The neutral H_i defect in CaInVF6 (#149) (27-atom supercell) was studied in hybrid DFT (HSE06), where its calculated energy gap between occupied and unoccupied states equals 0.090 eV, its total magnetization of the cell equals 7 μ_B and its highest spin magnetic moment among all atomic sites equals 2.009 μ_B.

The neutral Vac_Ta defect in TaV2Ru (#216) (pure-element reservoirs, 32-atom supercell) was studied in r²SCAN+SOC, where its formation energy E_f equals 3.65 eV.

chalcopyrite CdSnAs2 (#122) was studied in DFT-PBEsol, where its calculated energy gap between occupied and unoccupied states equals 0.025 eV.

Within r²SCAN+SOC, the (10-10) surface plane of SrAu2AgZn2 (#164) (11.6 Å thick layer) (remark: doubtful: it includes the strain energy of another functional's geometry) is found to have a surface energy γ of 1.08 J m⁻².

Within DFT (LDA), CsNaHgF6 (#149) (remark: doubtful: the cells may differ in a second way, such as a distortion that only some of them made, so their differences needn't come from the stated change) is found to have a calculated energy gap of 0.00 eV.

A (110) film of Mg4In3Ga2 (about 8 Å thick (on the ordered crystal's own axes)) was studied in DFT-PBEsol, where its calculated energy gap equals 0.00 eV.

MnRhCoZn (#216) was studied in PET-OMat-S (machine-learned potential), where its volume per atom equals 12.6 A^3/atom.

The (010) surface plane of Fe2Hf3Si4 (#12) (3.9 Å thick layer) was studied in hybrid DFT (HSE06), where its electronic density of states near the Fermi level (within about 0.2 eV) equals 0.196 states/eV per atom, its electron spin polarization in an energy window around EF equals 23.61 % and its highest spin magnetic moment among all atomic sites equals 2.774 μ_B.

Within DFT-PBEsol, Pb2CoTeO6 (C2/m) is found to have a highest spin magnetic moment among all atomic sites of 2.478 μ_B. In experiments on Pb2CoTeO6 (monoclinic ordered double perovskite, P21/c), the ordered moment is 2.43 μB (for Co, 5 K, neutron powder diffraction).

Within DFT-PBEsol, the Al_As defect in CeNiAs (#187) (on 1 of 8 sublattice sites) is found to have a total magnetization of the cell of 3.704 μ_B, a highest spin magnetic moment among all atomic sites of 0.437 μ_B, an electronic density of states near the Fermi level (within about 0.4 eV) of 2.597 states/eV per atom and an electron spin polarization in an energy window around EF of 34.15 %.

Within r²SCAN+SOC, the Ge_Ga defect in Ba2GaSn6 (#225) (on 1 of 4 sublattice sites) is found to have a substitutional energy of 0.42 eV.

The (010) surface plane of Zr2TiC2 (#12) (7.0 Å thick layer) was studied in r²SCAN+SOC, where its electronic density of states near the Fermi level (within about 0.2 eV) equals 0.512 states/eV per atom.